First-principles data

[r²SCAN] Y2Pd5Si2 (P4/mmm), V_Si^{0}, 36-atom supercell, elemental reference states: energy of formation = 2.35 eV
[r²SCAN] CaAu2GaGe (100) surface (P4/nmm), thickness t = 4.3 Å: workfunction = 3.78 eV
[r²SCAN+SOC] Ti5Ru6Al (Immm), neutral Ti-on-Ru antisite (next to 2 Al and 6 Ti), 24-atom cell: near-Fermi-level density of states (DOS, window half-width ≈ 0.4 eV) = 0.484 states/eV per atom
[HSE06] Tl5Cl3Br2 (C2/m): computed E_g = 3.10 eV
[SOGGA] Fe4Co3PtNi2 (110) surface (P4mm), thickness t = 8.0 Å: workfunction = 4.95 eV
[HSE06] YFBr2, 2D form: VBM depth below vacuum = 8.28 eV
[HSE06] orthorhombic CuGeO3 (Pmma), Zn substituting for Cu, 1 in 6 (remark: not the ground state): computed maximum bandgap in the neighbourhood of the Fermi energy = 3.251 eV, computed E_LUMO − E_HOMO = 3.251 eV, total spin magnetic moment of the cell = 5 Bohr magnetons, maximum local spin moment = 0.776 Bohr magnetons; vs measured: undoped CuGeO3 (orthorhombic chain germanate, Pmma): band gap = 3.5 eV (optical absorption)
[PBEsol] Zr4PtZn (100) surface (C2/m), thickness t = 21.7 Å: near-Fermi-level density of states (DOS, window half-width ≈ 0.2 eV) = 1.030 states/eV per atom
[r²SCAN] Sr2Ag4ZnAl3 (P-4m2), Tl_Al (4-fold site), substituted fraction x = 1/12: substitutional energy = 0.20 eV
[PBEsol] ZrAu (001) surface (P4/nmm), thickness t = 12.6 Å: computed E_g = 0.00 eV
[PBEsol] Li4BaBi2 (10-11) surface (R-3m), thickness t = 12.4 Å: surface energy per unit area = 0.45 J/m^2
[PBEsol] Au5BiS4 (P-1) (remark: without LO-TO splitting): highest optical phonon frequency at Γ = 360 cm⁻¹
[HISS+SOC] Mg8SiSn3, (111)-cut slab, ≈12 Å thick, Mg → Cd substitution at the outermost Mg sites: computed E_g (direct) = 0.304 eV
[PBEsol] Ti4Ag3Au3 (Cmmm) (remark: doubtful: the cell and its end members may not have kept one structure): mixing energy relative to Ti2Au3 and Ti2Ag3 in the I4/mmm structure = -23.40 meV/atom
[r²SCAN] Sr2Ag (I4/mcm): volume per atom = 38.2 Å³/atom
[PBEsol] CrPtPdNi (F222), W_Cr, substituted fraction x = 1/8: a-axis length = 5.343 angstrom, cell parameter along the b axis = 5.345 angstrom, c lattice constant = 7.385 angstrom, mean dopant-site bond length (CN = 12) = 2.651 angstrom, volume change per atom = 0.835 %
[MACE-MPA-0 (machine-learned potential)] Sc4RhPd2In (R-3m), Li substituting for Pd, 1 in 8: substitutional energy = 1.57 eV
[optB86b-vdW] Ca2Au4SO7 (P1), middle pair (remark: doubtful: it includes the strain energy of another functional's geometry): defect pairing energy (negative when pairing is favourable) = -0.047 eV
[r²SCAN] Y2PdGa2 (C2/m), Zn_Ga (4-fold site), 8.33% Zn substitution: a-axis length = 10.63 angstrom, cell parameter along the b axis = 4.309 angstrom, c lattice constant = 10.53 angstrom, mean dopant-site bond length (CN = 4) = 2.632 angstrom, volume change per atom = -0.113 %
[r²SCAN] TiTa2Ge6 (001) surface (C222), thickness t = 13.5 Å: near-Fermi-level density of states (DOS, window half-width ≈ 0.2 eV) = 0.636 states/eV per atom
[vdW-DF2] In3AlAs3Sb (Pmm2), S substituting for Sb, 1 in 4 (remark: doubtful: it includes the strain energy of another functional's geometry): substitutional energy = -0.97 eV
[HSE06+BSE] La3Si2CO9F3 (Amm2): real part of the complex refractive index at 589 nm with excitonic effects = 1.835
[HSE06] Rb2OsF2Br4 (C2/m), S substituting for F, 1 in 8: computed maximum bandgap in the neighbourhood of the Fermi energy = 1.339 eV, computed E_LUMO − E_HOMO = 1.339 eV, total spin magnetic moment of the cell = 7 Bohr magnetons, maximum local spin moment = 1.179 Bohr magnetons
[r²SCAN] CaIrRu (Imma): bulk elastic modulus = 166 GPa